Computed values

With MS1, we obtain for Ba3PtPd8 in R-3m, rhombohedral (remark: doubtful: it includes the strain energy of another functional's geometry) a heat of formation of -0.5 eV atom⁻¹. With r2SCAN+D3(BJ), we obtain for Y2SnGe in Amm2, orthorhombic (3/3 SL) (remark: doubtful: it includes the strain energy of another functional's geometry) a heat of formation of -0.9 eV atom⁻¹. With WC, we obtain for TiNb2Mo3 in Cmmm, orthorhombic (remark: doubtful: it includes the strain energy of another functional's geometry) a heat of formation of -0.1 eV atom⁻¹. With SCAN+rVV10, we obtain for Nb2C in P-3m1, trigonal a heat of formation of -0.6 eV atom⁻¹. Measurements on Nb2C (phase not stated) find a formation enthalpy of -190 kJ/mol, or -0.65641 eV/atom (298 K). Calculations on HgGeBiSb in I212121, orthorhombic (1/1 SL) with TPSS (remark: doubtful: it includes the strain energy of another functional's geometry) yield a heat of formation of 0.2 eV atom⁻¹. With DFT-r2SCAN, we obtain for Fe6RuIr in P-3m1, trigonal (2/2 SL) (remark: doubtful: a missing or small moment may come from starting with too little spin, or none) a heat of formation of 0.5 eV atom⁻¹. Calculations on GaVO4 in P2/c, monoclinic with BEEF-vdW yield a heat of formation of -2.1 eV atom⁻¹. Calculations on Ba2Mg2BiSbH2 in P4mm, tetragonal (1/1 SL) with DFT (LDA) (remark: doubtful: it includes the strain energy of another functional's geometry) yield a heat of formation of -0.7 eV atom⁻¹. With DFT-HSE06, we obtain for Hg4SrBiAs in R3m (1 + 1 superlattice) (remark: doubtful: it includes the strain energy of another functional's geometry) a heat of formation of -0.2 eV atom⁻¹. Calculations on Ce2Co2SiGeH2 in P4mm, tetragonal (1/1 SL) with AM05 (remark: doubtful: it includes the strain energy of another functional's geometry) yield a heat of formation of -0.7 eV atom⁻¹. With PET-OMat-S (machine-learned potential), we obtain for Pt4CoNi in P4/nmm, tetragonal a heat of formation of -0.1 eV atom⁻¹. Calculations on Fe4MnCoPt2 in P-6m2 (1 + 1 superlattice) with optB88-vdW (remark: doubtful) yield a heat of formation of 0.1 eV atom⁻¹. With DFT-r2SCAN, we obtain for Pb3SnS2Te2 in Cm, monoclinic a heat of formation of -0.5 eV atom⁻¹. Calculations on YHf2C3 in P-3m1, trigonal with DFT-HSE06 (remark: doubtful: it includes the strain energy of another functional's geometry) yield a heat of formation of -0.7 eV atom⁻¹. With DFT-PBEsol, we obtain for ZrNbVMn in Pmma, orthorhombic (2/2 SL) a heat of formation of 0.0 eV atom⁻¹. Calculations on Li3AgH4Se4 in P2, monoclinic with PET-OMat-S (machine-learned potential) yield a heat of formation of -0.5 eV atom⁻¹. Calculations on MoWIrPt5 in Amm2 (1 + 1 superlattice) with DFT-r2SCAN yield a heat of formation of -0.2 eV atom⁻¹. Calculations on Th2CuAgAsPO2 in Pm (2 + 2 superlattice) with DFT-PBEsol yield a heat of formation of -2.0 eV atom⁻¹. With DFT-r2SCAN, we obtain for OsAl2 in Pnma, orthorhombic a heat of formation of -0.5 eV atom⁻¹. Calculations on Ti3V3MoFe in R3 (1 + 1 superlattice) with MACE-MPA-0 (machine-learned potential) yield a heat of formation of 0.0 eV atom⁻¹. Calculations on InSe in Pnnm, orthorhombic with DFT-PBEsol (remark: doubtful: it relaxed to a cell whose proportions differ from the given one's by over 8%) yield a heat of formation of -0.5 eV atom⁻¹. In experiments on InSe (R3m), the formation enthalpy is -118 kJ/mol (at 298 K). Calculations on Ba2Au3Al4As in P-4m2 with DFT-HSE06 yield a heat of formation of -0.6 eV atom⁻¹. With DFT-r2SCAN, we obtain for orthorhombic W2C a heat of formation of 0.0 eV atom⁻¹. When W2C (P-3m1) is measured, the formation enthalpy is -26.4 kJ/mol (298 K). Calculations on ScNi in Pm-3m, cubic with OFR2 (remark: doubtful: it includes the strain energy of another functional's geometry) yield a heat of formation of -0.5 eV atom⁻¹. In the lab, it shows a formation enthalpy of -89.4 kJ/mol, or -0.4633 eV/atom (powder, direct synthesis calorimetry). Calculations on LaZnSi in I41md with DFT-r2SCAN yield a heat of formation of -0.7 eV atom⁻¹. Calculations on RhPt2AlGa in Cmmm, orthorhombic (2/2 SL) with PET-OMat-S (machine-learned potential) yield a heat of formation of -0.7 eV atom⁻¹. Calculations on Hf2CoIrNi2Si6 in R3m, rhombohedral (2/2 SL) with DFT-r2SCAN yield a heat of formation of -0.6 eV atom⁻¹. Calculations on SnPbBiSbO4Cl2 in Amm2, orthorhombic (1/1 SL) with DFT (LDA) (remark: doubtful: it includes the strain energy of another functional's geometry) yield a heat of formation of -1.5 eV atom⁻¹. With DFT-r2SCAN, we obtain for MgZnPb2Bi4 in P4/mmm, tetragonal (1/1 SL) (remark: doubtful: it includes the strain energy of another functional's geometry) a heat of formation of 0.1 eV atom⁻¹. With mBEEF, we obtain for BaSrAg4Al2 in C2/m, monoclinic (2/2 SL) (remark: doubtful: it includes the strain energy of another functional's geometry) a heat of formation of -0.3 eV atom⁻¹. Calculations on Nb2Mo2C3 in R-3m, rhombohedral (2/2 SL) with SOGGA (remark: doubtful: it includes the strain energy of another functional's geometry) yield a heat of formation of -0.2 eV atom⁻¹. Calculations on Ti6AgAu in F4132, cubic (2/2 SL) with BEEF-vdW yield a heat of formation of -0.1 eV atom⁻¹.